formula & space group & case & experimental value & functional & remark & result \\
\hline
Co$_8$Nb$_3$Ti & P-4m2, no. 115 & - & - & optB88-vdW & - & calculated bandgap energy 0.00 eV \\
MnO & I-4m2 & +1.5% biaxial strain in the (001) plane, other dimensions held & - & rigid-ion Morse (force field) & - & mean in-plane stress σ$_∥$ (positive = tensile) 2.915 GPa \\
Ge$_2$Ni$_3$Zn$_3$ & Pm, no. 6 & - & - & LDA & doubtful: it includes the strain energy of another functional's geometry & ΔE$_f$ -0.12 eV atom⁻¹ \\
InSb (indium monoantimonide) & - & - & density 5.74 g/cm³ (zincblende, solid at the melting point), a = 6.48 Å (300 K) & r2SCAN & - & calculated density 5.578 g/cm³; mean distance to the closest neighbouring atom 2.839 Å; length of lattice vector a 6.556 Å; mean In-site bond distance (CN = 4) 2.839 Å \\
NNbTa & Cm, no. 8 & - & - & MACE-MPA-0 (machine-learned potential) & - & average volume per atom 13.7 Å³ per atom \\
FeGe$_2$Pt & P2$_1$, no. 4 & (001) biaxial strain, ε = +2.4% & - & PET-OMat-S (machine-learned potential) & - & average volume per atom 15.0 Å³ per atom \\
ordered LiGa$_{0.5}$Al$_{0.5}$O$_2$ & C2/m, no. 12 & +3% biaxial strain in (010), no Poisson relaxation & - & PBE & - & CBM effective mass 0.43 m0 \\
CoNi$_2$RuSi$_8$ & P2/m, no. 10 & - & - & PET-OMat-S (machine-learned potential) & without LO-TO splitting & highest optical phonon frequency at Γ 383 cm⁻¹ \\
ZnO (zinc monoxide) & - & +1% uniaxial strain parallel to [11-20] & unstrained ZnO (hexagonal (6mm), P63mc): density 5.68 g/cm³ (single crystal); unstrained ZnO (wurtzite, P63mc): a = 3.25, c = 5.21 Å (300 K) & PBE & - & length of lattice vector a 3.285 Å; lattice parameter c 5.291 Å; calculated density 5.428 g/cm³; mean distance to the closest neighbouring atom 2.005 Å; shortest Zn–neighbor distance in the first coordination shell 2.005 Å; largest Zn–ligand distance in the first coordination shell 2.013 Å \\
LaHg2 & P6/mmm & -2% biaxial strain in the (0001) plane & - & r2SCAN & - & lowest q = 0 optical phonon frequency ν$_{opt}$ (minus sign if imaginary) 42.40 cm⁻¹ \\
InO$_3$Sc & P6$_3$/mmc, no. 194 & lattice fixed to that of InGaO$_3$ & - & PBEsol & - & static relative permittivity 14.7 \\
zinc orthosilicate phase II & - & (001) biaxial strain, ε = +1.5% & - & r2SCAN & - & ε$_{zz}$ (z normal to the (001) plane) -1.976 % \\
AlMn$_4$O$_7$Sr & Cmc2$_1$, no. 36 & - & - & PBE+U & - & length of lattice vector a 5.993 Å; b-axis lattice constant 11.84 Å; lattice parameter c 9.820 Å \\
AgInSeS & I212121 & +1% biaxial strain in the (010) plane & - & HSE06@PBE & - & calculated bandgap energy 1.04 eV \\
LaYO$_3$ (lanthanum yttriate) & P3m1, no. 156 & (10-10) biaxial strain, ε = +3% & - & PBE & - & average volume per atom 15.6 Å³ per atom \\
Au$_3$Ni$_3$Sn$_2$ & Amm2, no. 38 & - & - & PBEsol & - & average DOS within approximately ±0.2 eV of the Fermi level 0.610 states/eV per atom \\
ordered W$_{0.4}$Mo$_{0.6}$ & C2/m, no. 12 & -0.75% uniaxial strain parallel to [100] & - & r2SCAN & - & largest W–ligand distance in the first coordination shell 2.746 Å; mean transverse normal strain 0.213 % \\
K2IrMoO6 & P4/mmm & - & - & AM05 & - & total magnetic moment per atom 0.08 μB per atom \\
graphite (carbon) & P6$_3$/mmc, no. 194 & (0001) biaxial strain, ε = +1% & unstrained C (hexagonal graphite, P63/mmc): highest zone-centre phonon 1588 cm⁻¹ (298 K, E1u mode, infrared-active, infrared reflectance) & GFN1-xTB (tight binding) & doubtful: differences from other cells or methods may come from unequal k-meshes, smearings or other settings; without LO-TO splitting & highest optical phonon frequency at Γ 1362 cm⁻¹ \\
Ge$_7$Si$_6$Sn & R3, no. 146 & (0001) biaxial strain, ε = +0.8% & - & PBEsol & - & length of lattice vector a 10.61 Å; lattice parameter c 9.716 Å; calculated density 4.183 g/cm³; mean distance to the closest neighbouring atom 2.424 Å; shortest Ge–neighbor distance in the first coordination shell 2.407 Å; largest Ge–ligand distance in the first coordination shell 2.618 Å \\
wurtzite AlAs & P63mc & +3% biaxial strain in the (0001) plane, other dimensions held & unstrained AlAs (zinc blende, F-43m): highest zone-centre phonon 363 cm⁻¹ (Raman) & PBEsol & without LO-TO splitting & highest optical phonon frequency at Γ 338 cm⁻¹ \\
CuSe (cupric selenide) & Fm-3m, no. 225 & - & - & PBE & - & bulk modulus K 88 GPa \\
Ca$_2$O$_6$ScTa & I4/m, no. 87 & - & - & PBE & doubtful & harmonic mean of the directional hole effective masses 0.815 m0 \\
ordered W$_{0.75}$Mo$_{0.25}$O$_3$ & P4/mmm, no. 123 & - & - & SevenNet-l3i5 (machine-learned potential) & - & average volume per atom 14.4 Å³ per atom \\